{"formula": "Sr3YbMn2O8", "sg": "Amm2", "xc": "r2SCAN+U", "O 2p orbital occupancy per atom": 5.1, "centroid of the occupied O 2p PDOS (E_F = 0) [eV]": -3.28}
{"formula": "tetragonal CaTlH", "sg": "#129", "xc": "DFT-r2SCAN", "principal EFG component V_zz at the H site [×10²¹ V/m²]": -0.08, "electric field gradient asymmetry η at the hydrogen nucleus": 0.00, "modulus of the hydrogen nuclear quadrupole coupling e²Qq/h [MHz]": 0.0053, "highest-frequency H NQR line [MHz]": 0.004}
{"formula": "tetragonal Pd₂TeO₆", "sg": "#136", "xc": "DFT-r2SCAN", "Te–O nearest-neighbor distance [angstrom]": 1.99, "Pd–O nearest-neighbor distance [angstrom]": 2.03}
{"formula": "orthorhombic copper oxychloride", "sg": "#62", "xc": "DFT-r2SCAN", "B/G ratio": 2.98, "longitudinal sound velocity [km/s]": 5.29, "v_t [km/s]": 2.55, "Debye velocity [km/s]": 2.86, "Debye temperature θ_D [K]": 390, "amorphous limit of the lattice thermal conductivity [W/m·K]": 1.2}
{"formula": "monoclinic Hg₂PCl₂", "sg": "#12", "xc": "r2SCAN+rVV10", "effective mass m_n* for electrons 13° away from the c axis [mₑ]": 0.31, "b-axis electron effective mass [mₑ]": 0.36, "electron effective mass at 13° from the normal to the bc plane [mₑ]": 0.39}
{"formula": "Na4Co3PaO8", "sg": "C2/m", "xc": "r2SCAN+U", "hole effective mass along b [mₑ]": 0.70, "hole effective mass along a [mₑ]": 1.2}
{"formula": "SrLaMgIn", "sg": "P4mm", "xc": "DFT-r2SCAN", "imaginary part of the interband dielectric function at 3 eV": 8.1, "imaginary part of the interband dielectric function at 5 eV": 3.4}
{"formula": "monoclinic Na₃NpV₂Se₆", "sg": "#12", "xc": "DFT-r2SCAN", "magnetic moment [μB/atom]": 0.67}
{"formula": "Tl6IBr5", "sg": "C2/m", "xc": "DFT-HSE06", "calculated band gap E_g [eV]": 2.66}
{"formula": "orthorhombic Co₆GeB₂", "sg": "#71", "xc": "DFT-r2SCAN", "formation enthalpy [eV per atom]": -0.09}
{"formula": "orthorhombic Cs₂MnNbSe₄", "sg": "#70", "xc": "r2SCAN+rVV10", "average volume per atom [A^3/atom]": 34.0}
{"formula": "orthorhombic GdPt", "sg": "#62", "xc": "DFT-r2SCAN", "magnetic moment [μB/atom]": 3.65, "observed": "saturation moment per atom 3.35 μB (polycrystal, 4.2 K, spontaneous magnetization)"}